Simulation summary

| Compound | Symmetry | Case | Functional | Remark | Result | expt. |
|---|---|---|---|---|---|---|
| AgCl | - | slab cut parallel to the (001) plane, approximately 8 Å thick | BLYP | - | calculated smallest valence-to-conduction band gap at the same k-point 2.732 eV | - |
| (001)-oriented LiScF4 surface | I41/a, tetragonal | slab thickness = 5.0 Å | HSE06 hybrid DFT | - | calculated smallest valence-to-conduction band gap at the same k-point 9.224 eV | - |
| (101)-oriented BaAlSiF surface | P4/nmm, tetragonal | slab thickness = 11.5 Å | HSE12+SOC | - | calculated smallest valence-to-conduction band gap at the same k-point 0.417 eV | - |
| InGa2P2Sb | Imm2, orthorhombic | - | HSE06 hybrid DFT | - | calculated smallest valence-to-conduction band gap at the same k-point 0.810 eV | - |
| GaO | P41212, tetragonal | - | r2SCAN+SOC | - | calculated smallest valence-to-conduction band gap at the same k-point 4.147 eV | - |
| CsIF | I4/mmm, tetragonal | - | HISS | - | calculated smallest valence-to-conduction band gap at the same k-point 3.446 eV | - |
| (110)-oriented RbKCdO2 surface | I4mm, tetragonal | slab thickness = 11.3 Å | r2SCAN meta-GGA | - | calculated smallest valence-to-conduction band gap at the same k-point 2.045 eV | - |
| (10-10)-oriented CdSn3Se4 surface | R-3m, rhombohedral | slab thickness = 6.0 Å | vdW-DF3-opt1 | - | calculated smallest valence-to-conduction band gap at the same k-point 0.473 eV | - |
| (11-20)-oriented Ba2TlPCl2 surface | P-6m2, hexagonal | slab thickness = 4.4 Å | r2SCAN meta-GGA | - | calculated smallest valence-to-conduction band gap at the same k-point 0.704 eV | - |
| (0001)-oriented Ag2ZrCl6 surface | R-3, rhombohedral | slab thickness = 11.7 Å | HSE06 hybrid DFT | - | calculated smallest valence-to-conduction band gap at the same k-point 4.050 eV | - |
| AgBS2 | C2/c, monoclinic | - | HSEsol | - | calculated smallest valence-to-conduction band gap at the same k-point 2.877 eV | - |
| (10-10)-oriented Cs3ClBr2 surface | P-3m1, trigonal | slab thickness = 17.4 Å | DFT (PBEsol) | - | calculated smallest valence-to-conduction band gap at the same k-point 3.749 eV | - |
| (100)-oriented MgAc2O4 surface | I4/mmm, tetragonal | slab thickness = 5.9 Å | HSE06 hybrid DFT | - | calculated smallest valence-to-conduction band gap at the same k-point 2.445 eV | - |
| (11-20)-oriented CdS surface | R3m, rhombohedral | slab thickness = 8.2 Å | DFT-LDA | - | calculated smallest valence-to-conduction band gap at the same k-point 1.629 eV | bulk CdS (P63mc): band gap = 2.42 eV |
| ordered Mg0.25Zn0.75Te | - | slab cut parallel to the (11-20) plane, approximately 11 Å thick, with S on the outermost Te sites | HSE06 hybrid DFT | - | calculated smallest valence-to-conduction band gap at the same k-point 2.947 eV | - |
| ordered AgIn0.5Ga0.5Te2 | I-42m, tetragonal | - | HSE06 hybrid DFT | - | calculated smallest valence-to-conduction band gap at the same k-point 0.615 eV; hole effective mass mh* harmonically averaged over directions 0.175 m0 | AgIn0.5Ga0.5Te2 (alloy, I-42d): band gap = 1.16 eV (film, 295 K, optical absorption edge) |
| GeSbTe | Pnna, orthorhombic | 2D slab, 1L | HISS | - | calculated smallest valence-to-conduction band gap at the same k-point 2.194 eV; hole effective mass mh* harmonically averaged over directions 0.653 m0 | - |
| In4AlN5 | I-4m2 | (100) surface, 5.1 Å film | HSE06 hybrid DFT | doubtful: the cells may differ in a second way, such as a distortion that only some of them made, so their differences needn't come from the stated change | calculated smallest valence-to-conduction band gap at the same k-point 1.281 eV | - |
| AgInSe2 | - | slab cut parallel to the (11-20) plane, film thickness ~9 Å, plane indexed on the ordered lattice, S replacing the outermost Se atoms | HSE06 hybrid DFT | - | calculated smallest valence-to-conduction band gap at the same k-point 1.478 eV | - |
| (10-10)-oriented Ca2MgS3 surface | P-3m1, trigonal | slab thickness = 10.1 Å | DFT (PBEsol) | - | calculated smallest valence-to-conduction band gap at the same k-point 1.760 eV | - |
| (010)-oriented ordered Cd0.4Zn0.6Se0.4Te0.6 surface | Cm, monoclinic | slab thickness = 6.4 Å | PBEsol+D3 | - | calculated smallest valence-to-conduction band gap at the same k-point 1.838 eV | - |
| Ra2TeH2 | I4/mmm | (101) surface, 8.5 Å film | HSE06 hybrid DFT | - | calculated smallest valence-to-conduction band gap at the same k-point 2.410 eV | - |
| (100)-oriented SrMg2O3 surface | Immm, orthorhombic | slab thickness = 8.3 Å | HSE06 hybrid DFT | - | calculated smallest valence-to-conduction band gap at the same k-point 3.142 eV | - |
| (11-20)-oriented HfTi2SiC4 surface | P3m1, trigonal | slab thickness = 8.4 Å | HISS | - | calculated smallest valence-to-conduction band gap at the same k-point 1.744 eV | - |